Computed values

Hg2ZnCl4 (Pnma); hybrid DFT (HSE06); calculated energy band gap: 3.2 eV
Tc2RhSi2 (I4/mmm); DFT (PBEsol); formation energy: -0.6 eV atom⁻¹
NaDyTi2O6 (R3); r2SCAN, of the electrons alone, at long wavelengths; refractive index n: 2.283; Δn: 0.112
kyanite-type Al2GeO5 (P-1); DFT (r2SCAN); calculated minimum vertical gap between the valence and conduction bands: 4.97 eV
Ba2Nb3VO12 (P1); DFT (r2SCAN); mean atomic volume: 14 A^3/atom
CaPb2Sn (P4/mmm); r2SCAN, from the optical spectrum; Drude plasma frequency: 4.62 eV
NiSi3P4 (I-42m); a learned potential, quasi-harmonic to first order, on a structure that the potential relaxed and DFT didn't; direction-averaged linear CTE at 300 K (MLIP): 3.9 10⁻⁶/K; linear thermal expansivity α averaged over 300–1000 K with a machine-learned force field: 5.1 10⁻⁶/K; Grüneisen γ (300 K, ML potential): 0.72; thermal pressure coefficient at 300 K from a machine-learning potential: 1.39 MPa/K; a-axis CTE at 300 K (MLIP): 4.0 10⁻⁶/K; coefficient of thermal expansion in the b direction at 300 K calculated with a machine learning interatomic potential: 4.0 10⁻⁶/K
Li2NiSn2 (I4/mmm); DFT (r2SCAN); current spin polarisation (positive for majority spin): 0.0 %
barium zinc fluoride (BaZnF4) (I41/a); DFT (r2SCAN); mean atomic volume: 17 A^3/atom [measured: BaZnF4 (Cmc21): volume 14.87 Å³/atom (200 K, diffraction)]
KCo2P2 (I4/mmm), wavelength: 633, thickness: 10; DFT (r2SCAN); C*: 18; integrated solar absorptance A_sol of an optically flat surface: 57 %; visible light transmittance of a film 10 nm thick: 33 %; hyperbolic window width ΔE: 0.26 eV; variation of reflectance R with polarisation at 633 nm: 14 points
KNi2S3 (Cmcm); DFT (r2SCAN); magnetization M: 0.0 μB/atom
diniobium pentoxide (Nb2O5) (C2); DFT (r2SCAN); electronic dielectric constant: 4.78; lowest optical phonon frequency: 33 cm-1; highest Γ-point phonon frequency including LO–TO splitting: 1025 cm-1; largest principal component of the Born dynamical charge on niobium: 9.39 e; maximum refractive index n over all polarization directions: 2.24